DFT results

According to r2SCAN, the magnesium nickel tin oxide MgNiSnO$_{4}$ (space group P4$_{1}$22) has a volume of 11.4 Å³ per atom. According to r2SCAN, the barium cerium tantalum nitride Ba$_{2}$CeTa$_{2}$N$_{6}$ (space group I4/mmm) has a volume of 15.9 Å³ per atom. According to HSE06+D3, the mercury cadmium sulfide HgCd$_{4}$S$_{5}$ (space group R3m) has a volume of 24.6 Å³ per atom. At the r2SCAN level, lithium scandate (space group R$\bar{3}$m) shows a volume of 10.1 Å³ per atom. According to r2SCAN, the Ti-Ni-Rh compound Ti$_{2}$NiRh$_{5}$ (space group Pbam) has a volume of 13.6 Å³ per atom. According to r2SCAN, KMgPO$_{4}$·6H$_{2}$O (space group Pmn2$_{1}$) has a volume of 9.3 Å³ per atom. In experiments on KMgPO4·6H2O (Pmn21), the volume is 9.47 Å³/atom (diffraction). According to r2SCAN, distrontium germanide (space group Fm$\bar{3}$m) has a volume of 37.2 Å³ per atom. Experiment gives Sr2Ge (Pnma) a volume of 33.67 Å³/atom (diffraction). At the r²SCAN+rVV10 level, Li$_{2}$BaGeSe$_{4}$ (space group I$\bar{4}$2m) shows a volume of 25.4 Å³ per atom.